Simulation summary

When a neutral Rh vacancy in AgRhF5 (space group C2/c) (28-atom cell, from the pure elements) is calculated with TM (remark: doubtful: it includes the strain energy of another functional's geometry), the defect formation energy is 4.69 eV. We ran PET-OMAD-S (machine-learned potential) on an As atom occupying a Se lattice site in Pb4SSeTe2 (space group R-3m) (1/4 substitution) and found that its substitutional energy is 1.21 eV. We ran r2SCAN on La3FeAu (010) (space group C2/m) (5.7 Å thick) and found that its work function φ is 2.57 eV. When a slab model of the (100) surface of YbRu2Si2 (~8 Å thick, outermost Ru replaced by Fe) is calculated with PBEsol, the work function φ is 4.17 eV. We ran WC on a neutral Al self-interstitial in YSc2AlC (space group P4/mmm) (calculated in a cell of 30 atoms) and found that its density of states N(E) averaged over approximately EF ± 0.4 eV is 0.442 states/eV per atom. We ran r2SCAN on a slab model of the (001) surface of ZrWSi (roughly 8 angstroms thick, using the ordered phase's crystallographic axes, outermost zirconium atoms replaced by titanium) and found that its density of states N(E) averaged over approximately EF ± 0.2 eV is 0.674 states/eV per atom. When PdNiP (100) (space group P4/nmm) (3.6 Å thick) is calculated with r2SCAN, the nearest-neighbor distance averaged over all atoms is 2.255 Å, the film thickness (nucleus to nucleus) is 1.755 Å and the minimum interatomic distance is 2.182 Å. We ran LDA on the (010) surface of Ag2HgSnS3Te (space group Cm) (16.3 Å film) (remark: doubtful: it includes the strain energy of another functional's geometry) and found that its E_surf is 0.42 J/m². When a neutral Pd vacancy (site 2 of 5) in WPd12In3 (space group P4/mmm) (32-atom cell, from the pure elements) is calculated with PBEsol, the defect formation energy is 1.46 eV. We ran r2SCAN on Sr8Mg (space group I4/mmm) and found that its ΔHf is 0.03 eV atom⁻¹. When Ag2V3S6Te (space group P-62m) is calculated with r2SCAN, the a is 5.531 Å and the length of lattice vector c is 8.044 Å. In experiments on Ag2V3S6Te (P-62m), a = 5.535, c = 8.025 Å (293 K, X-ray diffraction). When Ge substituting for Al in Ta2WAl (space group P4/mmm) (1 in 8) is calculated with HSE06, the density of states N(E) averaged over approximately EF ± 0.4 eV is 0.400 states/eV per atom. We ran r2SCAN on a neutral Co self-interstitial in Sc6CoTe2 (space group P-62m) (27-atom supercell, referenced to the pure elements) and found that its defect formation energy is 0.50 eV. When the (111) surface of BaBi3 (space group Pm-3m) (11.7 Å film) is calculated with r2SCAN, the calculated energy gap is 0.00 eV. When a neutral vacant C site in Y2FeZnC (space group P4/mmm) (calculated in a cell of 30 atoms) is calculated with LDA (remark: doubtful), the density of states N(E) averaged over approximately EF ± 0.4 eV is 0.639 states/eV per atom, the electron spin polarization in an energy window around EF is -12.51 %, the net spin magnetic moment per cell is 1.295 Bohr magnetons and the largest single-site spin moment (m_max) is 1.312 Bohr magnetons. When IrInO4 (110) (space group I41md) (9.3 Å thick) is calculated with MACE-MPA-0 (machine-learned potential), the E_surf is 0.90 J/m². We ran r2SCAN on RuRhNi2 (space group I-4m2) and found that its mean atomic volume is 12.1 Å³ per atom. We ran LDA on a neutral vacant Al site (next to 4 As) in Al6PAs5 (space group C222) (48-atom supercell, referenced to the pure elements) (remark: doubtful: it includes the strain energy of another functional's geometry) and found that its defect formation energy is 4.51 eV. We ran HSE06 on NaMg2AlS4 (100) (space group I-42m) (6.0 Å thick) and found that its valence band maximum below the vacuum level is 6.37 eV. We ran MVS on a Sb atom occupying a Te lattice site (site 1 of 5) in Mg2Cd2ZnTe5 (space group Cm) (1/15 substitution) (remark: doubtful) and found that its net spin magnetic moment per cell is 1.015 Bohr magnetons. When Sc6S5 (space group C2/m) is calculated with HSE06, the calculated energy gap is 0.00 eV. When IrPd5 (11-20) (space group P-6m2) (8.2 Å thick) is calculated with r2SCAN, the density of states N(E) averaged over approximately EF ± 0.2 eV is 1.855 states/eV per atom. When a neutral O interstitial in RuI3 (space group P63/mcm) (24-atom cell, I-rich) is calculated with r²SCAN+D3(BJ) (remark: doubtful: the cells may differ in a second way, such as a distortion that only some of them made, so their differences needn't come from the stated change), the defect formation energy is -0.58 eV. We ran r²SCAN+rVV10 on the (101) surface of Zr4VN4 (space group I4/m) (7.6 Å film) and found that its density of states N(E) averaged over approximately EF ± 0.2 eV is 0.705 states/eV per atom. We ran GAM on an Au atom occupying a Ru lattice site in Sc2RuAgC (space group P4/mmm) (1/6 substitution) and found that its density of states N(E) averaged over approximately EF ± 0.4 eV is 0.525 states/eV per atom. When HfNb2B4 (space group Immm) is calculated with PBEsol, the density of states N(E) averaged over approximately EF ± 0.4 eV is 0.176 states/eV per atom. When Rb2NiSb2 (100) (space group Cmcm) (11.0 Å thick) is calculated with r2SCAN, the work function φ is 2.94 eV. When a Cs atom occupying a Ba lattice site in Ba2CaS3 (space group P-3m1) (1/8 substitution) is calculated with SG4, the calculated largest energy gap near the Fermi level is 2.022 eV and the calculated HOMO-LUMO gap is 0.000 eV. When fluorite-type SmH2 (110) (9.6 Å thick) is calculated with r2SCAN, the density of states N(E) averaged over approximately EF ± 0.2 eV is 1.240 states/eV per atom, the electron spin polarization in an energy window around EF is 93.96 % and the largest single-site spin moment (m_max) is 5.473 Bohr magnetons. When a Mo atom occupying a W lattice site (next to 6 S) in NbW3S6Se2 (space group Imm2) (1/6 substitution) is calculated with vdW-DF3-opt2 (remark: doubtful: it includes the strain energy of another functional's geometry), the substitutional energy is -0.22 eV. We ran r2SCAN on ordered ZnS0.5Te0.5 (11-20) (space group R3m) (6.1 Å thick) and found that its calculated direct band gap is 2.361 eV. We ran r²SCAN+D3(BJ) on La4AlInO (space group I4mm) and found that its calculated energy gap is 0.00 eV.